DFT results

Li2Mg3Ge2Se8 in P2_1 by derived from HSE06, and from the study of doping limits (r2SCAN, against HSE06's band edges) -> width of the Fermi-level window between the doping limits 0.53 eV
LaNb3O9 in Pnma by DFT-r2SCAN -> shear modulus μ 92 GPa, modulus of elasticity 236 GPa
Cu4O3 in I41/amd by DFT-r2SCAN -> max. atomic moment 0.57 μB, magnetization 0.00 T, magnetic energy difference ΔE = E_other − EFM (lowest-energy other order) -30 meV per magnetic atom [experimental value: ordered moment 0.46 μB (for Cu, on Cu²⁺, the only magnetic site, by neutron diffraction, on a natural single crystal)]
Na2ZnSiO4 (sodium zinc orthosilicate) in Pc by DFT-r2SCAN -> shear modulus μ 35 GPa, modulus of elasticity 91 GPa
Ba2Sc3Sn2O2 in I4/mmm, (107) surface by DFT-r2SCAN -> workfunction 2.40 eV
SrIr3O6 in C2/m by DFT-HSE06 -> E_f -1.14 eV per atom
K4(HNO3)3(NO3)4 in R3, no spin by r2SCAN+rVV10 -> volume 13.2 Å3/atom
FrRaSiPN4 in Cmc2_1 by r2SCAN+D4 -> shear modulus μ 30 GPa, modulus of elasticity 75 GPa
AgGa6Br6Cl5 in P1 by DFT-r2SCAN -> ε_elec from r2SCAN 4.36
hexagonal Bi2Ge2Te5 in P-3m1 by rev-vdW-DF2 -> volume 31.2 Å3/atom
LuHf2IrGeAs in Pmmn by DFT-r2SCAN -> shear modulus μ 65 GPa, modulus of elasticity 167 GPa
(1 0 1)-oriented ordered Mg0.8Cd0.2O surface in C2/m by DFT-r2SCAN -> surface energy 0.93 J/m^2
Sc3Hf11C13 in R3m by DFT-r2SCAN -> E_f -0.99 eV per atom
MgPtO2(OH)2 in C2/m by DFT-r2SCAN -> shear modulus μ 43 GPa, modulus of elasticity 115 GPa
AlGeTe in P6_3mc by vdW-DF3-opt2 -> volumetric mass density 4.46 g/cm^3, ΔE vs. competing phases -30 meV per atom
BaFe10Ge5 in P4/m by DFT-r2SCAN -> volumetric mass density 7.20 g/cm^3, ΔE vs. competing phases 104 meV per atom, cohesive energy (E_coh) 4.33 eV per atom, D(EF) 0.59 per eV per atom
BaCaLuSi2O2N2F5 in I-4 by DFT-HSE06 -> calculated electronic band gap 2.55 eV
Bi2S3 (bismuth sulphide) in P6_3mc by DFT-HSE06 -> calculated electronic band gap 1.23 eV [experimental value: Bi2S3 (phase not stated): band gap 1.3 eV (direct, approximate)]
Al2SiO5 in C2/c by DFT-r2SCAN -> bulk elastic modulus 262 GPa [experimental value: Al2SiO5 (sillimanite, Pnma): bulk modulus 170.8 GPa (298 K, adiabatic, Voigt-Reuss-Hill average)]
(1 1 1)-oriented GaAsO3 surface in C2/c by r2SCAN+rVV10 -> surface energy 0.65 J/m^2
RhTa2O6 in P42/mnm by DFT-r2SCAN -> max. atomic moment 0.62 μB, magnetization 0.00 T, magnetic energy difference ΔE = E_other − EFM (lowest-energy other order) -32 meV per magnetic atom
ErPt in P6_3/mmc by DFT-PBEsol -> mean E_vac for a set of vacancies 2.10 eV
LuZrCo2Si2 in P21/m, (100) surface, no spin by DFT-PBEsol -> surface energy 1.99 J/m^2
(0 1 0)-oriented Re3Ge7 surface in Cmcm by DFT-r2SCAN (remark: on (010), nearest to Ge) -> r2SCAN activation energy for dissociation of adsorbed H2O 0.52 eV, H2O dissociation barrier starting from the gas-phase molecule at the r2SCAN level 0.30 eV, r2SCAN energy of H2O fragments coadsorbed on neighboring sites -0.91 eV, r2SCAN TS energy for H2O dissociation relative to the gas-phase molecule and clean surface 0.3 eV